Simulation summary

We ran PBEsol on W3Mn (R-3m) and found that its D(E) averaged from about 0.2 eV below to about 0.2 eV above E_F is 0.815 states/eV per atom, its ⟨v_F⟩ is 4.487 10⁵ m/s, its spin polarization around the Fermi energy is 37.71 % and its largest atomic spin magnetic moment is 1.448 μB.
When rutile MoO2 (-3% uniaxial strain along [110]) is calculated with PW91, the D(E) averaged from about 0.2 eV below to about 0.2 eV above E_F is 0.435 states/eV per atom, the spin polarization around the Fermi energy is 28.02 % and the largest atomic spin magnetic moment is 1.733 μB.
We ran LDA on GeCo (Pm-3m) (spins alternating (001) planes) and found that its D(E) averaged from about 0.4 eV below to about 0.4 eV above E_F is 0.848 states/eV per atom and its largest atomic spin magnetic moment is 0.573 μB.
We ran PBE on NaOsCa2O6 (Fm-3m) and found that its V/N is 13.0 Å3/atom.
We ran PBE+D3(BJ) on TiSnS4 (P-3m1) (+0.8% biaxial strain in the (0001) plane) and found that its lattice parameter along the a axis is 3.559 Å, its c-axis lattice parameter is 11.29 Å, its density is 3.952 g cm⁻³, its mean distance to the closest neighbouring atom is 2.505 Å, its shortest bond length from Ti to its first coordination sphere is 2.456 Å and its d_max from Ti to its first coordination shell is 2.456 Å.
When LaAgO2 (P-6m2) (-3% biaxial strain in the (0001) plane) is calculated with PET-OMat-S (machine-learned potential), the elastic strain energy is 14.31 meV per atom and the mean biaxial stress (tension positive) is -4.565 GPa.
We ran SevenNet-l3i5 (machine-learned potential) on Sn2FeNbO6 (P4/mmm) and found that its lowest Γ-point phonon frequency excluding acoustic modes (imaginary reported as negative) is -208.2 cm-1.
When CaN2 (I4/mmm) is calculated with rev-vdW-DF2, the V/N is 12.7 Å3/atom.
When 1T-HfSe2 (P-3m1) (+3% biaxial strain in the (0001) plane) is calculated with MACE-MPA-0+D3(BJ) (machine-learned potential), the V/N is 25.2 Å3/atom.
We ran PBEsol on BaPbTi2O6 (Pmm2) (+1.5% shear strain between [001] and [010]) and found that its mean distance to the closest neighbouring atom is 2.037 Å, its shortest bond length from Pb to its first coordination sphere is 2.515 Å and its d_max from Pb to its first coordination shell is 2.832 Å.
We ran LAK on CrTiCN (Pm) and found that its net spin moment is 0.00 Bohr magnetons per atom.
We ran PBE on ZrNbCN (P4mm) (+3% biaxial strain in the (001) plane) and found that its ε_zz (z normal to the (001) plane) is -0.967 %.
When CdZnSeTe (Pmm2) is calculated with GW (G0W0 from PBE), the calculated smallest direct gap is 1.075 eV.
When TiMoSi (F-43m) is calculated with PBEsol, the D(E) averaged from about 0.2 eV below to about 0.2 eV above E_F is 0.837 states/eV per atom and the ⟨v_F⟩ is 2.283 10⁵ m/s.
When Al8P7As (R3m) is calculated with r²SCAN, the direction-averaged hole mass m_h (harmonic mean) is 0.427 m_e.
We ran PBE on Nb3CN2 (Pmmn) and found that its lattice parameter along the a axis is 3.139 Å, its lattice parameter b is 4.429 Å, its c-axis lattice parameter is 9.473 Å, its density is 8.038 g cm⁻³, its mean distance to the closest neighbouring atom is 2.197 Å and its shortest bond length from C to its first coordination sphere is 2.185 Å.
When Na5CoSO2 (P4/mmm) is calculated with PBE, the largest atomic spin magnetic moment is 1.757 μB.
We ran WC on rock-salt SrO (Fm-3m) (remark: doubtful: it includes the strain energy of another functional's geometry) and found that its relative energy E_rel (reference: P63/mmc structure) is -80.50 meV per atom.
When L10 PdAu (P4/mmm) is calculated with r²SCAN, the density is 15.56 g cm⁻³ and the mean distance to the closest neighbouring atom is 2.834 Å.
When TlCl (Pm-3m) is calculated with PBEsol (remark: without LO-TO splitting), the highest-frequency Γ mode without LO–TO splitting is 57 cm-1. In the lab, it shows a zone-centre TO phonon of 63.7 cm⁻¹ (single crystal, 298 K).
We ran PBE+U on NaFeO2 (C2/m) (-2% biaxial strain in the (001) plane) and found that its largest atomic spin magnetic moment is 4.174 μB. In the lab, unstrained NaFeO2 (β, Pna21) shows an ordered moment of 4.2 μB (for Fe, 290 K).
We ran r²SCAN on Cr3Co9O16 (C222) and found that its net spin moment is 0.54 Bohr magnetons per atom.
We ran PBE on Ti3Co3Ge2Si (P-6) and found that its D(E) averaged from about 0.2 eV below to about 0.2 eV above E_F is 0.816 states/eV per atom.
When cubic Laves phase ZrW2 is calculated with MACE-MPA-0 (machine-learned potential), the V/N is 18.8 Å3/atom. Experimentally, ZrW2 (Fd-3m) has a volume of 18.51 Å³/atom (diffraction).